Calculated properties

Calculations on a nanosheet of Sn2GeSe6 (P-31m, trigonal) (thickness of 2 layers) with HSE06@PBE yield an ionization potential (IP) of 6.23 eV.
With PBE+D3(BJ), we obtain for a nanosheet of 3R-gallium selenide (thickness of 2 layers) an ionization potential (IP) of 5.46 eV. As measured, GaSe (P-6m2) has an ionisation energy of 5.4 eV (ultraviolet photoemission in ultrahigh vacuum).
With GGA-PBE, we obtain for the (11-20) surface of MgSiO3 (R3c) (4.9 Å film) an ionization potential (IP) of 6.29 eV.
With MS2, we obtain for the (110) surface of zircon-type YAsO4 (I41/amd) (5.0 Å film) an ionization potential (IP) of 7.74 eV.
With PW91, we obtain for the (100) surface of Pb5Se3Te2 (C2/m) (12.9 Å film) an ionization potential (IP) of 4.73 eV.
With r2SCAN meta-GGA, we obtain for the GaAl2As3 (11-20) surface (P3m1, trigonal) (6.0 Å thin film) an ionization potential (IP) of 5.53 eV.
Calculations on the 2H-silicon carbide (10-10) surface (P6_3mc, hexagonal) (d_slab = 13.3 Å, hydrogen termination) with GGA-PBE yield an ionization potential (IP) of 4.94 eV.
With GGA-PBE, we obtain for the (010) surface of MgBe3O4 (Cm) (5.7 Å film) an ionization potential (IP) of 6.01 eV.
Calculations on the mercuric sulfate (100) surface (Pmn2_1, orthorhombic) (6.6 Å thin film) with r2SCAN meta-GGA yield an ionization potential (IP) of 7.76 eV.
With r2SCAN meta-GGA, we obtain for the (001) surface of rock-salt MgSe (Fm-3m) (16.3 Å film) an ionization potential (IP) of 5.53 eV.
With DFT-LDA, we obtain for a sheet of Ga2SeS (R3m) (2 layers) (remark: doubtful) an ionization potential (IP) of 5.99 eV.
Calculations on the SiGe (100) surface (Iba2, orthorhombic) (d_slab = 6.8 Å, hydrogen termination) with r2SCAN meta-GGA yield an ionization potential (IP) of 4.44 eV.